Computed values

With LDA (VWN), we obtain for TiZnGa2 [P4/mmm] a calculated band gap of 0.00 eV.

Calculations on RhCo3C [Pm-3m] with HSE06 hybrid DFT yield a calculated band gap of 0.00 eV.

With PBEsol+SOC, we obtain for Cu2ZnCl4 [I-42m] a calculated band gap of 1.15 eV.

Calculations on Hf2Zr2S5Te3 [Pm] (-3.6% uniaxial strain along [001]) with HSE06+D3(BJ) yield a calculated band gap of 0.00 eV.

Calculations on ScGeIO6 [P312] with HSE06 hybrid DFT (remark: doubtful: the cell's symmetry or starting geometry may have kept it from a lower structure) yield a calculated band gap of 2.37 eV.

With DFT-LDA, we obtain for C18H12N2O2 [P-1] a calculated band gap of 1.12 eV. Measurements on C18H12N2O2 (P-1) find an optical gap of 2.1 eV (film, UV-Vis absorption onset).

With HSE06 hybrid DFT, we obtain for GeO2 [C2/m] (+1% uniaxial strain along [001], other dimensions held) a calculated band gap of 5.55 eV. When unstrained GeO2 (amorphous) is measured, the optical gap is 5.6 eV (absorption edge, fused glass).

With DFT-LDA, we obtain for Ag6In2BiSb [P-6m2] a calculated band gap of 0.00 eV.

With HSE06 hybrid DFT, we obtain for NbMo3SSe7 [P3m1] (-1.6% biaxial strain in the (0001) plane) a calculated band gap of 0.00 eV.

With WC, we obtain for AgBC4N4 [P-43m] (at 3 GPa) a calculated band gap of 4.14 eV.

Calculations on AgBC4As4 [P-43m] with LMBJ yield a calculated band gap of 3.05 eV.

With HSE06 hybrid DFT, we obtain for Lu4SnSiS2 [I-4m2] (on the lattice of Y4SnSiS2) a calculated band gap of 0.00 eV.

With TM, we obtain for NiAu2 [I4/mmm] a calculated band gap of 0.00 eV.

Calculations on PbSn5S6 [C2/m] with HSE06 hybrid DFT yield a calculated band gap of 0.00 eV.

Calculations on C22H14N2O2S [C2/c] with PBE0-1/3 yield a calculated band gap of 3.84 eV.

With HSE06 hybrid DFT, we obtain for Li2Ga2SiS6 [Cc] (on the lattice of Li2In2SiS6) a calculated band gap of 3.55 eV.

Calculations on C4H4Br2 [P-1] (on the lattice of C4H4I2) with GW (G0W0@r2SCAN) yield a calculated band gap of 5.72 eV.

With HSE12s, we obtain for Ge3Cl2Br4 [P-3m1] a calculated band gap of 3.04 eV.

Calculations on VSn2PtSe8 [P3m1] (+1.6% uniaxial strain along [0001], other dimensions held) with r2SCAN+rVV10 yield a calculated band gap of 0.00 eV.

With GGA-PBEsol, we obtain for La2Pd4Pt2In [C2/m] a calculated band gap of 0.00 eV.

Calculations on NbPt7 [Fm-3m] with HSE12 yield a calculated band gap of 0.00 eV.

With HSE06 hybrid DFT, we obtain for Mn2SnGe [I4mm] (+2% biaxial strain in the (001) plane) a calculated band gap of 0.00 eV.

With HSE06 hybrid DFT, we obtain for Be5Fe [F-43m] (+3% uniaxial strain along [001], other dimensions held) a calculated band gap of 0.00 eV.

Calculations on Au8In2SnPbSb4 [Cmmm] with HSEsol yield a calculated band gap of 0.00 eV.

With HSE06 hybrid DFT, we obtain for Na4Ag2I5Cl [C2/m] a calculated band gap of 3.21 eV.

Calculations on Al4Te4BrClI2 [P1] with PBEsol+D3(BJ) yield a calculated band gap of 1.87 eV.

With HSE06 hybrid DFT, we obtain for 4H-ZnS (-1% uniaxial strain along [1-100]) a calculated band gap of 3.28 eV. In the lab, unstrained ZnS (4H, P63mc) shows a band gap of 3.85 eV.

With LDA (VWN), we obtain for Pb2SeS [P4/mmm] (+3% shear strain between [001] and [110]) (remark: doubtful: the gap is so narrow that the bands may be crossed or inverted) a calculated band gap of 0.11 eV. When unstrained PbS0.5Se0.5 (alloy, Fm-3m) is measured, the band gap is 0.33 eV (300 K).

Calculations on GaIn3N2Sb2 [Pm] with HSE06 hybrid DFT yield a calculated band gap of 0.00 eV.

With HSE06 hybrid DFT, we obtain for BaLaAlO4 [I4mm] a calculated band gap of 4.26 eV.

With r2SCAN meta-GGA, we obtain for MgZnTe2 [Pmn21] (+1% uniaxial strain along [100]) a calculated band gap of 2.27 eV.

Calculations on cuprite Cu2O with HSE06 hybrid DFT yield a calculated band gap of 1.96 eV. In experiments on it, the band gap is 2.1 eV (direct).